crystal  space group  system  theory  remark  result  experiment
MgIn2SiN4  I-42m, No. 121  -  r2SCAN  -  net spin moment 0.00 μB/atom  -
G-phase Zr6Co7Al16  -  -  r2SCAN  -  bulk modulus B 138 GPa  -
Li10BaMg2  Fmmm, No. 69  -  r2SCAN+rVV10  -  shear modulus G 7 GPa; Young modulus 17 GPa  -
NbMo2O6  P42nm  -  r2SCAN+U  -  OH* binding free energy ΔG_OH -0.14 eV; oxygen evolution overpotential η 0.93 V; Gibbs free energy change for converting adsorbed OH to adsorbed O 0.89 eV; absolute deviation of ΔG_O − ΔG_OH from 1.6 eV 0.71 eV  -
Mg2SnGeP4  I-4, No. 82  Ti substituting for Sn  the study of a defect (r2SCAN, against HSE06's band edges)  -  defect formation energy (DFE) with E_F at the center of the band gap, under defect-favoring growth conditions 1.50 eV; defect formation energy at mid-gap on the lowest-energy site under the most favorable growth conditions 1.50 eV  -
Rb3Pt4Tl4  I-43m, No. 217  -  PBEsol  -  density 10.29 g/cc; signed distance to the hull of all other phases (positive above) -2 meV atom⁻¹; density of states at the Fermi energy 0.41 per eV per atom  -
μ-phase Ta6Ni7  -  (0001) facet  r2SCAN  -  surface energy 2.44 J m⁻²  -
MgTi4Co5  P4/mmm, No. 123  -  r2SCAN+rVV10  -  bulk modulus B 134 GPa  -
SrAg2GeS4  I222, No. 23  (100) facet  r2SCAN  perhaps lowered by a distortion  surface energy 0.32 J m⁻²  -
PdCu7  Fm-3m, No. 225  -  r2SCAN  -  net spin moment 0.00 μB/atom  -
hexagonal antiperovskite Ba3SbN  -  -  r2SCAN  -  volume per atom 33.4 Å³/atom  -
Y3Ni2In3  P-62m, No. 189  (11-21) facet, spin-unpolarized  r2SCAN  -  surface energy 1.11 J m⁻²  -
full-Heusler Pd2MnSb  -  -  r2SCAN  -  volume per atom 16.7 Å³/atom  volume = 16.48 Å³/atom (diffraction)
ZnSiSb2  I-42d, No. 122  -  r2SCAN+rVV10  with most of the surface rearranged  elongation of the equilibrium morphology 1.01; flatness of the Wulff construction 1; Wulff area ratio A_{hkl}/A_total for the dominant form 48 %; area-weighted mean surface energy from the Wulff construction 0.73 J m⁻²; formation energy of a 5 nm nanoparticle 0.155 eV per atom; Wadell sphericity of the Wulff polyhedron 0.95  -
U2Pt3Al  C2/m, No. 12  (110) facet, sites: 1  RPA, on RPBE's structures  -  adsorption energy ΔE_ads of H at the random-phase approximation (RPA) level -0.21 eV  -
HoMnO4  I4_1/amd, No. 141  (100) facet  r2SCAN+rVV10  4f levels left out  semilocal electron affinity χ = E_vac − E_C 5.16 eV; E_vac − E_VBM (semilocal DFT) 6.59 eV  -